When orthorhombic Sc2ZrAs2S2 [#47] is calculated with r2SCAN meta-GGA, the density of states within about 0.4 eV of the Fermi level is 0.332 states/eV per atom.

When orthorhombic AgCu3Ni2Al2 [#25] is calculated with DFT (PBEsol), the density of states within about 0.4 eV of the Fermi level is 0.462 states/eV per atom.

Experimentally, TiCo2Al (Fm-3m) has an ordered moment of 0.35 μB (for Co). We ran r2SCAN meta-GGA on TiCo2Al [P4/mmm] and found that its density of states within about 0.4 eV of the Fermi level is 0.346 states/eV per atom, its spin polarisation near the Fermi level is 59.09 % and its largest spin moment on one atom is 1.027 μB.

When TiCoPtCu [Pmmm] is calculated with DFT (PBE), the density of states within about 0.4 eV of the Fermi level is 0.346 states/eV per atom.

When orthorhombic PdAuSn4Bi4 [#17] (2:2 superlattice) is calculated with PW91, the density of states within about 0.4 eV of the Fermi level is 0.475 states/eV per atom.

We ran DFT (PBEsol) on cubic ZrAlFe4 [#216] (1:1 superlattice) and found that its density of states within about 0.4 eV of the Fermi level is 0.790 states/eV per atom, its spin polarisation near the Fermi level is -3.27 % and its largest spin moment on one atom is 1.585 μB.

We ran DFT (PBEsol) on orthorhombic VNbAsP [#44] and found that its density of states within about 0.4 eV of the Fermi level is 0.365 states/eV per atom.

When YAlSi [Cmcm] is calculated with PW91, the density of states within about 0.4 eV of the Fermi level is 0.305 states/eV per atom.

When orthorhombic ZrPdSi2 [#31] is calculated with DFT (PBE), the density of states within about 0.4 eV of the Fermi level is 0.320 states/eV per atom.

We ran vdW-DF-cx on hexagonal NbWSe2S2 [#187] (2:2 superlattice) (remark: doubtful) and found that its density of states within about 0.4 eV of the Fermi level is 0.418 states/eV per atom.

When trigonal BAlSb2 [#156] is calculated with DFT (PBEsol), the density of states within about 0.4 eV of the Fermi level is 0.131 states/eV per atom.

When monoclinic CuCoNiGe2 [#6] (4:4 superlattice) is calculated with r2SCAN meta-GGA, the density of states within about 0.4 eV of the Fermi level is 0.516 states/eV per atom.